DFT results

Y2O3 in R-3c, rhombohedral by PBEsol → volume per atom 14 Å^3/atom; vs expt.: Y2O3 (Ia-3): volume 14.89 Å³/atom (diffraction)
antifluorite Li2Se in Fm-3m by SCAN → volume per atom 18 Å^3/atom; vs expt.: volume 18.05 Å³/atom (diffraction)
ordered In0.5Ga0.5Sb0.25P0.75 in Cmm2, orthorhombic by PBEsol+D3(BJ)-ATM → volume per atom 24 Å^3/atom
PdAg3 in Pnnm, orthorhombic by PET-MAD-S 1.6 (machine-learned potential) → volume per atom 17 Å^3/atom
rock-salt AgCl in Fm-3m, cubic by PBE → volume per atom 22 Å^3/atom; vs expt.: volume 21.33 Å³/atom (diffraction)
CeNi2SiGe in I4mm, tetragonal by PBE → volume per atom 16 Å^3/atom
ordered Al0.75Ga0.25Te0.75Se0.25 in Immm, orthorhombic by SevenNet-l3i5 (machine-learned potential) → volume per atom 24 Å^3/atom
IrCoAl2 in Fm-3m, cubic by PET-OMat-S (machine-learned potential) → volume per atom 13 Å^3/atom
FeB-type TiSi in Pnma, orthorhombic by PBEsol → volume per atom 14 Å^3/atom
PtFe in R-3m, rhombohedral by PBE → volume per atom 14 Å^3/atom; vs expt.: PtFe (P4/mmm): volume 13.70 Å³/atom (diffraction)
chalcopyrite AgInSe2 in I-42d, tetragonal by MACE-MPA-0 (machine-learned potential) → volume per atom 29 Å^3/atom; vs expt.: volume 27.00 Å³/atom (diffraction)
Pb4SnSe5 in I4/mmm, tetragonal by PET-MAD-S 1.6 (machine-learned potential) → volume per atom 29 Å^3/atom
ilmenite-type MgGeO3 in R-3, rhombohedral by PBE → volume per atom 10 Å^3/atom; vs expt.: volume 9.67 Å³/atom (diffraction)
ordered Ba0.5Sr0.5Hf0.5Ti0.5O3 in Cm, monoclinic by PBE → volume per atom 14 Å^3/atom
PtPdSi2 in Pm, monoclinic by RPBE → volume per atom 16 Å^3/atom
MgGeN2 in P3m1, trigonal by PET-OMat-S (machine-learned potential) → volume per atom 12 Å^3/atom